rhombohedral Al$_{2}$GaInP$_{4}$ in R3m, +1.5% biaxial strain in the (10-10) plane; MACE-MPA-0 (machine-learned potential); E$_{strained}$ − E$_{unstrained}$: 4.848 meV/atom; mean biaxial stress (tension positive): 2.312 GPa
Sr2GaTaO6 in I4/m; DFT (PBE); electron effective mass: 1.39 mₑ
trigonal CoMo$_{2}$MnGe$_{2}$ in P3m1; DFT (PBEsol); density of states within about 0.2 eV of the Fermi energy: 0.645 states/eV per atom; spin polarization near the Fermi level: 0.52 %; largest local magnetic moment (spin contribution): 2.616 μ_B
gallium monoselenide, two-dimensional (2D) nanosheet; PET-OMat-S (machine-learned potential); formation energy from the elements: -0.59 eV atom⁻¹
YBi2Pb in P4/mmm; WC; density of states within about 0.2 eV of the Fermi energy: 0.569 states/eV per atom; mean carrier speed at the Fermi energy: 7.144 10⁵ m/s
hexagonal Na$_{2}$Cs in P6$_{3}$/mmc; DFT (PBE) (remark: doubtful: it includes the strain energy of another functional's geometry); formation energy from the elements: 0.02 eV atom⁻¹
Sb$_{2}$TaNbS$_{8}$, two-dimensional (2D) nanosheet; r2SCAN meta-GGA; workfunction: 5.62 eV
monoclinic Al$_{3}$P$_{2}$As in Cc; RPBE; orientationally averaged effective hole mass (harmonic average): 0.321 mₑ
BSb, sheet; MACE-MPA-0+D3(BJ) (machine-learned potential); lowest Γ-point phonon frequency excluding acoustic modes (imaginary reported as negative): 258.9 cm^-1
hexagonal Ni$_{2}$Co$_{2}$SiGe in P$\bar{6}$m2, at 4 GPa; DFT (PBE); volume strain ε$_{V}$: -1.902 %
rhombohedral AgFe in R$\bar{3}$m, +1.6% biaxial strain in the (10-10) plane, other dimensions held; DFT (PBE); density of states within about 0.2 eV of the Fermi energy: 0.930 states/eV per atom; mean carrier speed at the Fermi energy: 3.769 10⁵ m/s; spin polarization near the Fermi level: -68.45 %; largest local magnetic moment (spin contribution): 2.863 μ_B; E$_{strained}$ − E$_{unstrained}$: 6.066 meV/atom; mean biaxial stress (tension positive): 3.976 GPa
Ca2ScVO6 in I4/m, -2% biaxial strain in the (001) plane; r2SCAN+rVV10; E$_{strained}$ − E$_{unstrained}$: 9.067 meV/atom; mean biaxial stress (tension positive): -6.637 GPa
hexagonal CrTiP in P$\bar{6}$2m; DFT (PBE); a-axis length: 6.408 Å; lattice parameter c: 3.245 Å; mass density: 5.648 g/cc; mean nearest-neighbor separation: 2.406 Å [expt.: a = 6.4, c = 3.29 Å (diffraction)]
CuPt-ordered AlGaAs$_{2}$, -3% uniaxial strain along [0001]; DFT (PBEsol) (remark: without LO-TO splitting); highest phonon wavenumber at q = 0 (without LO–TO splitting): 372 cm^-1
tetragonal CoCrBi$_{2}$O$_{6}$ in P4mm; DFT (PBEsol); a-axis length: 3.783 Å; lattice parameter c: 7.913 Å; mass density: 9.161 g/cc; mean nearest-neighbor separation: 1.983 Å
elemental antimony, two-dimensional (2D) nanosheet; DFT-LDA (remark: doubtful); workfunction: 3.98 eV